When CdZn2PAs in P4mm is calculated with PBE, the formation energy is 0.0 eV/atom.
We ran SevenNet-0 (machine-learned potential) on NiAg in Pm-3m and found that its cell volume per atom is 14 Å³/atom.
We ran HSE06@PBE on Si<sub>3</sub>C<sub>5</sub> in P-43m, No. 215 (-2.25% equibiaxial strain in (001), other strain components zero) and found that its theoretical energy gap is 2.1 eV.
When Zr<sub>2</sub>VC in P6<sub>3</sub>/mmc, No. 194 is calculated with PET-OMat-S (machine-learned potential), the cell volume per atom is 16 Å³/atom.
Experiment gives unstrained Ca2GaTaO6 (complex perovskite) a static permittivity of 25 (at microwave frequency). When Ca<sub>2</sub>GaTaO<sub>6</sub> in I4/m, No. 87 (with the lattice vectors of Sr<sub>2</sub>GaTaO<sub>6</sub>) is calculated with PBEsol, the ε(0) is 86.
We ran WC on zinc-blende Si<sub>0.5</sub>Ge<sub>0.5</sub> (remark: doubtful: it includes the strain energy of another functional's geometry) and found that its energy difference ΔE with respect to the P3m1 phase is -0.84 meV atom⁻¹.
As measured, ZrGeO4 (I41/a) at ambient pressure has a volume of 10.41 Å³/atom (diffraction). We ran r²SCAN+rVV10 on zirconium germanate in I-4m2, No. 119 (at a pressure of 6 GPa) and found that its cell volume per atom is 12 Å³/atom.
We ran GW (G0W0@PBE) on ordered AlAs<sub>0.5</sub>Sb<sub>0.5</sub> in P3m1, No. 156 and found that its theoretical E<sub>g</sub> (direct) is 0.730 eV.
We ran PBE0@PBE on a sheet of GaS (+6% uniaxial strain in its plane, at right angles to a shortest lattice vector, other dimensions held) and found that its theoretical E<sub>g</sub> (direct) is 3.264 eV.
When TiRuO<sub>4</sub> in P-42<sub>1</sub>m, No. 113 (ε<sub>biax</sub> = +1% in the (100) plane) is calculated with PBEsol, the cell volume per atom is 10 Å³/atom.
When Ti<sub>2</sub>NbVN<sub>4</sub> in R3m, No. 160 (ε<sub>biax</sub> = -3% in the (10-10) plane) is calculated with BLYP, the average DOS within approximately ±0.2 eV of the Fermi level is 0.511 states/eV per atom.
In the lab, unstrained MnB2 (P6/mmm) shows an ordered moment of 2.6 μB (for Mn, by neutron diffraction). When manganese diboride in P6/mmm, No. 191 (ε<sub>biax</sub> = +1.6% in the (0001) plane) is calculated with r²SCAN, the average DOS within approximately ±0.4 eV of the Fermi level is 0.137 states/eV per atom and the largest atomic spin magnetic moment is 2.849 Bohr magnetons.
When YSiGeNbS<sub>8</sub> in I-4m2, No. 119 is calculated with LDA, the unit cell dimension a is 8.253 angstrom, the cell parameter along the c axis is 7.404 angstrom, the ρ is 3.549 g cm⁻³, the average nearest-neighbor distance is 2.241 angstrom, the shortest Nb–neighbor distance in the first coordination shell is 2.540 angstrom and the longest Nb bond length in the first coordination shell is 2.599 angstrom.
When ordered ZnS<sub>0.5</sub>Se<sub>0.5</sub> in R3m, No. 160 is calculated with PBE (remark: doubtful: it includes the strain energy of another functional's geometry), the formation energy is -0.7 eV/atom.
We ran PBEsol on ordered Ba<sub>0.5</sub>Ca<sub>0.5</sub>HfO<sub>3</sub> in I-42m, No. 121 (at a pressure of 4.5 GPa) and found that its unit cell dimension a is 5.650 angstrom, its cell parameter along the c axis is 8.251 angstrom, its ρ is 7.948 g cm⁻³, its average nearest-neighbor distance is 2.163 angstrom, its shortest Hf–neighbor distance in the first coordination shell is 2.063 angstrom and its longest Hf bond length in the first coordination shell is 2.064 angstrom.
When MgTiO3 in C2/m (+1.5% biaxial strain in the (001) plane) is calculated with PBEsol, the longest O bond length in the first coordination shell is 2.337 angstrom and the perpendicular strain ε<sub>⊥</sub> along the (001) normal is -1.249 %.